Simulation summary

## triclinic C<sub>18</sub>H<sub>16</sub>N<sub>4</sub>O<sub>2</sub> (P-1, No. 2), 2 GPa
DD-RSH-CAM results
calculated E<sub>g</sub> (direct): 3.460 eV

## trigonal Mg<sub>3</sub>ZnSeTe<sub>3</sub> (P3m1, No. 156)
HSE06 hybrid DFT results
calculated E<sub>g</sub> (direct): 2.429 eV
median of the optical transition energies: 5.913 eV

## monoclinic iridium triiodide (C2/m, No. 12)
HSE06 hybrid DFT results
calculated E<sub>g</sub> (direct): 2.250 eV

## triclinic Li<sub>2</sub>Ba<sub>7</sub>Pb<sub>2</sub>P<sub>12</sub>O<sub>40</sub> (P-1, No. 2)
GW (G0W0 from r2SCAN) results
calculated E<sub>g</sub> (direct): 6.953 eV

## antifluorite magnesium methanide, -2% axial strain in the [111] direction
GGA-PBEsol results
calculated E<sub>g</sub> (direct): 1.472 eV

## trigonal ScGaN<sub>2</sub> (P3m1, No. 156), 1.5 GPa
GW (G0W0 from PBE) results
calculated E<sub>g</sub> (direct): 3.249 eV

## Bi2Ge3O9 (P63/m), -2.4% biaxial strain in the (11-20) plane
TM results
calculated E<sub>g</sub> (direct): 3.216 eV

## rhombohedral Ti<sub>3</sub>PtS<sub>8</sub> (R-3m, No. 166), biaxially strained by +4.5% in the (0001) plane, cell otherwise fixed
AK13 results
calculated E<sub>g</sub> (direct): 1.017 eV

## orthorhombic BWO (Aea2, No. 41)
HSE06 hybrid DFT results
calculated E<sub>g</sub> (direct): 3.545 eV

## Ruddlesden–Popper K<sub>3</sub>Cd<sub>2</sub>F<sub>7</sub> (I4/mmm, No. 139)
TM results
calculated E<sub>g</sub> (direct): 4.551 eV

## CH4 (I-43m)
HSE06+D3 results
calculated E<sub>g</sub> (direct): 9.453 eV
median of the optical transition energies: 13.92 eV

## monoclinic UCu<sub>2</sub>P<sub>2</sub>O<sub>10</sub> (C2/m, No. 12)
HSE03 results
calculated E<sub>g</sub> (direct): 3.709 eV
maximum local spin moment: 0.785 Bohr magnetons

## monoclinic C<sub>4</sub>HN<sub>5</sub> (P2<sub>1</sub>/c, No. 14)
DD-RSH-CAM results
calculated E<sub>g</sub> (direct): 7.046 eV

## C3H12GaN (R3m)
CAM-B3LYP results
calculated E<sub>g</sub> (direct): 10.06 eV

## triclinic C<sub>18</sub>H<sub>14</sub>O<sub>2</sub>Se<sub>2</sub> (P-1, No. 2)
HSE06+D3 results
calculated E<sub>g</sub> (direct): 1.700 eV
hole conductivity effective mass (directional harmonic mean): 1.664 m₀

## Cd4Se3Te (Cm), -1.2% biaxial strain in the (100) plane
GGA-PBEsol results
calculated E<sub>g</sub> (direct): 0.279 eV

## monoclinic In<sub>5</sub>Ga<sub>3</sub>As<sub>8</sub> (Pm, No. 6)
revPBE0 results
calculated E<sub>g</sub> (direct): 1.040 eV

## HfZr3O8 (R-3m)
evGW0@r2SCAN results
calculated E<sub>g</sub> (direct): 5.521 eV

## cubic Rb<sub>3</sub>TaS<sub>4</sub> (I-43m, No. 217), in the unit cell of Rb<sub>3</sub>TaSe<sub>4</sub>
GGA-PBEsol results
calculated E<sub>g</sub> (direct): 2.557 eV

## tungsten disulphide, 2D sheet, in-plane ε<sub>xx</sub> = ε<sub>yy</sub> = +1%
WC results
calculated E<sub>g</sub> (direct): 1.810 eV

## cubic LiZrIrSi (F-43m, No. 216)
DFT-LDA results
calculated E<sub>g</sub> (direct): 2.031 eV

## orthorhombic SiI<sub>3</sub>At (Pmn2<sub>1</sub>, No. 31), 6 GPa
mTASK results
calculated E<sub>g</sub> (direct): 2.396 eV

## cubic NS<sub>2</sub> (Im-3, No. 204)
r2SCAN meta-GGA results
calculated E<sub>g</sub> (direct): 0.419 eV

## tetragonal RbAgC<sub>2</sub> (P4<sub>2</sub>/mmc, No. 131)
GGA-PBEsol results
calculated E<sub>g</sub> (direct): 2.433 eV

## monoclinic C<sub>22</sub>H<sub>14</sub>N<sub>2</sub> (P2<sub>1</sub>/c, No. 14), 2 GPa
rVV10 results
calculated E<sub>g</sub> (direct): 1.938 eV

## triclinic C<sub>12</sub>H<sub>10</sub>Cl<sub>2</sub>HgN<sub>2</sub>O<sub>4</sub> (P-1, No. 2), -1.5% (001) biaxial strain
r2SCANh results
calculated E<sub>g</sub> (direct): 3.487 eV

## orthorhombic Na<sub>2</sub>FeC<sub>5</sub>N<sub>6</sub>H<sub>4</sub>O<sub>3</sub> (Pnnm, No. 58)
HSE06 hybrid DFT results
calculated E<sub>g</sub> (direct): 4.026 eV
hole conductivity effective mass (directional harmonic mean): 4.351 m₀
measured: optical gap = 2.45 eV (single crystal, along a, 100 K, polarized absorption)

## triclinic C<sub>12</sub>H<sub>18</sub>Cd<sub>2</sub>Cl<sub>4</sub>N<sub>6</sub>Te<sub>2</sub> (P-1, No. 2)
PBEsol+D3(BJ) results
calculated E<sub>g</sub> (direct): 1.878 eV

## monoclinic platinum(IV) selenide (P2<sub>1</sub>/c, No. 14)
mTASK results
calculated E<sub>g</sub> (direct): 1.841 eV

## monoclinic ZrPt<sub>2</sub>S<sub>2</sub>Se<sub>4</sub> (Cm, No. 8)
M06-SX results
calculated E<sub>g</sub> (direct): 1.815 eV

## Y6ScInN8 (P2/m)
GGA-PBEsol results
calculated E<sub>g</sub> (direct): 0.402 eV

## C5H7N3O3 (P21/c), at 6 GPa
rVV10 results
calculated E<sub>g</sub> (direct): 1.854 eV